Calculated properties

1. GaSe (P-6m2), two-dimensional crystal, thickness of 4 layers: r2SCAN ionization potential (IP) 5.43 eV [measured: GaSe (P-6m2): ionisation energy 5.4 eV (ultraviolet photoemission in ultrahigh vacuum)]
2. Ge₄NF₄Cl (Cm), two-dimensional crystal, thickness of 2 layers: rVV10 (remark: doubtful) ionization potential (IP) 4.03 eV
3. α-SnO (P4/nmm), sheet, 4 layers: PBE+D3(BJ) ionization potential (IP) 4.20 eV [measured: SnO (P4/nmm): ionisation energy 4.65 eV (film, p-type, measured in air, photoelectron spectroscopy in air)]
4. CsRbSnBr₆ (F-43m), (110) surface, slab thickness = 7.9 Å: PBE ionization potential (IP) 6.63 eV
5. ordered Sb₂Se₁.₅S₁.₅ (P2/m), two-dimensional crystal, thickness of 2 layers: PBEsol+D3(BJ) ionization potential (IP) 5.40 eV
6. SnHgSe2 (Cm), sheet, 4 layers: PBE+D3 ionization potential (IP) 5.38 eV
7. ordered Sn₀.₅Ge₀.₅S₀.₅Te₀.₅ (R3m), (11-20) surface, slab thickness = 6.2 Å: PBEsol ionization potential (IP) 4.54 eV
8. TiO₂(B) (C2/m), (001) surface, slab thickness = 6.3 Å: LDA ionization potential (IP) 7.22 eV [measured: TiO2 (P42/mnm): ionisation energy 7.57 eV (single crystal, (001) face, UPS work function plus XPS valence-band edge)]
9. CaMoO₄ (I4₁/a), (001) surface, slab thickness = 5.5 Å: LDA ionization potential (IP) 7.61 eV
10. TiSnO4 (Cmmm), (010) surface, 6.7 Å film: LDA ionization potential (IP) 7.82 eV
11. ZnSiN2 (R3m), (11-20) surface, 7.6 Å film: PBE ionization potential (IP) 5.48 eV
12. wurtzite CdTe (P6₃mc), (11-20) surface, slab thickness = 6.9 Å: r2SCAN ionization potential (IP) 5.72 eV [measured: CdTe (F-43m): ionisation energy 5.9 eV (sum of gap and electron affinity)]
13. SiGe (P-3m1), (11-20) surface, 4.0 Å film, hydrogen-capped: PBEsol ionization potential (IP) 5.48 eV
14. CuI (P3m1), two-dimensional crystal, 1 ML: r2SCAN ionization potential (IP) 4.94 eV [measured: CuI (F-43m): ionisation energy 6 eV (photoemission threshold)]
15. TiGe₂O₆ (C2/c), (001) surface, slab thickness = 5.2 Å: r2SCAN (remark: doubtful: the result may have an error that comes from the set-up or the analysis) ionization potential (IP) 7.91 eV
16. WSSe (R3m), two-dimensional crystal, 1 ML: LDA+SOC (remark: doubtful) ionization potential (IP) 5.79 eV
17. ordered Mg₀.₅Zn₀.₅O (P3m1), (11-20) surface, slab thickness = 9.9 Å: PBE ionization potential (IP) 5.77 eV
18. Ca2PI (R-3m), (11-20) surface, 17.2 Å film: AM05 ionization potential (IP) 3.37 eV
19. Al2Si2O7, (001) film, about 9 Å thick (on the ordered crystal's own axes), with Sc for the outermost Al: HSE06 ionization potential (IP) 4.36 eV
20. ordered Cd₀.₅Zn₀.₅S (R3m), (11-20) surface, slab thickness = 9.8 Å: LDA ionization potential (IP) 6.11 eV
21. Bi₅SbTe₉, neutral Te monovacancy (site 7 of 9) in a sheet, calculated in a cell of 30 atoms: rev-vdW-DF2 (remark: doubtful) ionization potential (IP) 5.06 eV
22. tetrarooseveltite (BiAsO₄), (001) surface, slab thickness = 8.9 Å: PBE ionization potential (IP) 7.28 eV
23. ScInS₃ (Cm), (010) surface, slab thickness = 7.6 Å: LDA ionization potential (IP) 6.58 eV
24. In2TeSe (Cm), sheet, 1 layer: rev-vdW-DF2 ionization potential (IP) 5.85 eV